crystal; symmetry; theory; remark; volume [Å³ per atom]; measured
orthorhombic K2S3; Cmc2_1; r2SCAN; -; 27; volume 27.08 Å³/atom (diffraction)
tetragonal Co4Zn; I4/m; PBEsol; -; 11; -
cubic Ni2SnO4; Fd-3m; TM; doubtful: the cell isn't fully relaxed; 11; -
Li2H8AsPC2O6; P21; rVV10; -; 10; -
tetragonal CaC4O4; I4_1/amd; PBEsol; -; 13; -
orthorhombic ordered Hf0.5Zr0.5N; Pmmn; r2SCAN; -; 12; -
rhombohedral CsCrSe2; R3m; mBEEF; -; 27; -
triclinic Y2Ga2ICl7; P1; r2SCAN+rVV10; -; 32; -
monoclinic Ga2Al3O8; C2/m; r2SCAN+rVV10; -; 10; -
orthorhombic Ca3Pt3Ni2PdGe6; F222; MACE-MPA-0 (machine-learned potential); -; 18; -
Ni8In3AuZn4; Immm; PBEsol; -; 13; -
hexagonal RuCo2Ni; P-6m2; PBEsol; -; 11; -
monoclinic CsNaCdO2; C2/c; SCAN+rVV10; -; 19; -
rhombohedral CaB2SnO6; R-3; r2SCAN; -; 11; volume 10.96 Å³/atom (diffraction)
orthorhombic Y8P4TeSe3; Imm2; r2SCAN; -; 24; -
trigonal LaRh2O6; P-31m; r2SCAN; -; 13; -
orthorhombic ScMo2Al3In; Fmm2; r2SCAN; -; 17; -
CrCo; Pmma; r2SCAN; -; 11; -
tetragonal ZrRuPdGa; I-4m2; PBEsol; -; 16; -
monoclinic ScPt4In3; C2/m; PBEsol; -; 18; -
Au8Ag2InGa; C2/m; PBEsol; -; 17; -
orthorhombic ordered GaP0.4Sb0.6; Imm2; PET-OMat-S (machine-learned potential); -; 26; -
hexagonal Ta3W3Si2Ge; P-62m; r2SCAN-L; -; 16; -
Mn3FeCo10; Pm; r2SCAN; doubtful; 11; -
tetragonal Au2GaSb; I-42d; PBEsol; -; 21; -
trigonal MgY2S3; P-3m1; PET-OMAD-S (machine-learned potential); -; 19; -
tetragonal UCuC2; P4/nmm; PBEsol; -; 11; -
trigonal Hf2NiCu3Ga2; P3m1; r2SCAN; -; 15; -
cubic PdPt3Sn8; Pm-3m; r2SCAN; -; 23; -
monoclinic ScSeS; C2/m; PET-MAD-S 1.6 (machine-learned potential); -; 23; -
rhombohedral Ga7N3SbAs3; R3; PBEsol; -; 18; -
orthorhombic GeS2; Fdd2; HSE06; -; 29; volume 24.82 Å³/atom (diffraction)